First-principles data

formula, symmetry, system, measured, functional, result
WTaAg2, Imm2, -, -, r2SCAN, density of states within about 0.2 eV of the Fermi level 0.879 states/eV per atom; mean Fermi velocity 2.850 10⁵ m/s
ilmenite-type MnSnO3, -, at 12 GPa, "MnSnO3 (R-3) at ambient pressure: a = 5.359, c = 14.505 Å (diffraction)", PBEsol, lattice constant a 5.287 Å; lattice constant c 13.84 Å; density 6.590 g/cm³; mean distance to the nearest neighbour 2.023 Å; shortest distance from Mn to its first shell of neighbours 2.048 Å; longest distance from Mn to its first shell of neighbours 2.247 Å
TlGaPAs, P3m1, +2% uniaxial strain along [0001], -, PBEsol, "energy relative to the unstrained cell 3.398 meV/atom; uniaxial stress, positive in tension 2.253 GPa"
Sr2HfZrO6, P2_1/c, +1.6% biaxial strain in the (001) plane, -, MACE-MPA-0 (machine-learned potential), "energy relative to the unstrained cell 6.329 meV/atom; mean in-plane stress, positive in tension 4.378 GPa"